Simulation summary

crystal	space group	case	lab value	method	remark	result
In3Li	Pm-3m	-	-	DFT-r2SCAN	-	density 6.356 g/cm³; mean distance to the nearest neighbour 3.190 Å; lattice constant a 4.511 Å; mean distance from the Li site to its 12 nearest neighbours 3.190 Å
Ca5MgTe6	P31m	-	-	DFT-r2SCAN	-	density 3.544 g/cm³; mean distance to the nearest neighbour 3.003 Å; lattice constant a 9.196 Å; lattice constant c 6.336 Å; mean distance from Mg to its 4 nearest neighbours 2.894 Å; mean distance from Ca to its 4 nearest neighbours 3.121 Å
Ta2NiIrPt2Zn2	C222	+1.6% equibiaxial strain in (001), other strain components zero	-	DFT-PBEsol	-	lowest optical phonon at the zone centre (negative if imaginary) 62.55 cm⁻¹
palmierite-type Ba3P2O8	-	under +6.75% shear between [1-100] and [11-20]	unstrained Ba3P2O8 (R-3m): highest zone-centre phonon = 1043 cm⁻¹ (powder, Raman)	DFT-PBEsol	without LO-TO splitting	top optical phonon 1023 cm-1
Sc3AlO6	R-3	-	-	TPSSh	-	calculated smallest direct gap 5.690 eV
CdZn4SeTe4	R3m	-	-	DFT-r2SCAN	-	hole mass (harmonic mean over directions) 0.285 m_e
palmierite-type Ba3V2O8	-	+0.75% strain applied along the [1-100] axis	-	DFT-r2SCAN	without LO-TO splitting	top optical phonon 872 cm-1
Zr3PdZn2	P4mm	-	-	DFT-PBEsol	without LO-TO splitting	top optical phonon 220 cm-1
LaAu2Zn2	I4/mmm	+1.5% uniaxial strain along [001]	-	HISS+SOC	-	volume 21.0 Å³/atom
BaZrSb2O8	P-3m1	-	-	SevenNet-l3i5 (machine-learned potential)	-	elastic constant C44 14.77 GPa; Poisson's ratio (Hill average) 0.340; longitudinal speed of sound in a polycrystal 4.103 km/s; transverse speed of sound in a polycrystal 2.022 km/s; elastic Debye temperature 253.2 K
NbZr3C2N2	Cmmm	-	-	DFT-HSE06	-	volume 11.9 Å³/atom
Sr4NiPtCu2P4	Imm2	+1% biaxial strain in the (001) plane	-	r2SCAN+SOC	-	energy relative to the unstrained cell 1.842 meV/atom; mean in-plane stress, positive in tension 1.473 GPa
PbPtS3Te	P3m1	-	-	DFT (LDA)	-	density of states within about 0.2 eV of the Fermi level 0.372 states/eV per atom
HfTa2NbC4	Pmmm	-	-	PBEsol+DMFT	-	calculated band gap 0.00 eV
Pb4ZnCuO6	C2/m	-	-	optB86b-vdW	-	net moment 0.08 μB/atom
MnPtNi4	Cmmm	+1.5% strain applied along the [100] axis	-	DFT-r2SCAN	without LO-TO splitting	top optical phonon 264 cm-1
ZrNbSn2Sb2	P4mm	-	-	r2SCAN+SOC	-	volume 23.0 Å³/atom
Ra2CdSeO6	Fm-3m	-	-	DFT-PBEsol	-	longitudinal speed of sound in a polycrystal 4.725 km/s; transverse speed of sound in a polycrystal 2.558 km/s; elastic Debye temperature 352.1 K
L10 VPt	-	-	-	MEAM (force field)	without LO-TO splitting	top optical phonon 408 cm-1
Ti3Mo2Al	P4/mmm	-	-	EAM (force field)	doubtful: it relaxed to a cell whose proportions differ from the given one's by over 8%	elastic constant C44 77.46 GPa; Poisson's ratio (Hill average) 0.318; longitudinal speed of sound in a polycrystal 5.811 km/s; transverse speed of sound in a polycrystal 3.001 km/s; elastic Debye temperature 390.0 K
Mn2GeSiAs4	I-4	-	-	BEEF-vdW	not the ground state	density of states within about 0.4 eV of the Fermi level 0.373 states/eV per atom; spin polarisation near the Fermi level -20.55 %; largest spin moment on one atom 4.155 μB
BClBrI	P21/m	at 2 GPa	-	HSE06+D3	-	lattice constant a 6.281 Å; lattice constant b 6.582 Å; lattice constant c 6.277 Å; density 3.682 g/cm³; mean distance to the nearest neighbour 1.860 Å; shortest distance from B to its first shell of neighbours 1.724 Å
RuPtCuAl3	Amm2	-	-	DFT-r2SCAN	-	density of states within about 0.2 eV of the Fermi level 0.469 states/eV per atom; Drude plasma energy (mean over directions) 4.774 eV; resistivity times mean free path, ρλ (mean over directions) 11.37 10⁻¹⁶ Ω m²
Au3Sn6BiSb2	C2/m	+0.75% strain applied along the [001] axis	-	DFT-HSE06	-	density of states within about 0.4 eV of the Fermi level 0.399 states/eV per atom; energy relative to the unstrained cell 0.240 meV/atom; uniaxial stress, positive in tension 0.260 GPa
AlSb	-	+2% equibiaxial strain in (111), other strain components zero	-	PBEsol+SOC	-	energy relative to the unstrained cell 9.045 meV/atom; mean in-plane stress, positive in tension 2.402 GPa
LaAu2Cd2	I4/mmm	-	-	SOGGA	-	volume 22.5 Å³/atom
n = 3 Ruddlesden-Popper Ba4Pb3O10	-	-	-	DFT-r2SCAN	-	volume 16.6 Å³/atom
InN	-	under +1.5% shear between [1-100] and [0001]	-	DFT-r2SCAN	-	mean distance to the nearest neighbour 2.162 Å; shortest distance from In to its first shell of neighbours 2.162 Å; longest distance from In to its first shell of neighbours 2.173 Å
CrNi5	F-43m	-	-	DFT-r2SCAN	not the ground state	volume 11.6 Å³/atom
orthorhombic CuGeO3	Pmma	-0.5% biaxial strain in the (001) plane	unstrained CuGeO3 (Pmma): optical gap = 3.5 eV (roughly, at an unstated temperature, from the absorption edge)	MGGAC	not the ground state	calculated band gap 1.46 eV
Ga3AlNAs3	Cm	-	-	MACE-MPA-0 (machine-learned potential)	-	lowest optical phonon at the zone centre (negative if imaginary) 62.40 cm⁻¹
Nb4W	I4/m	under biaxial strain of +1.5% in the (001) plane	-	LDA+SOC	-	density of states within about 0.2 eV of the Fermi level 1.119 states/eV per atom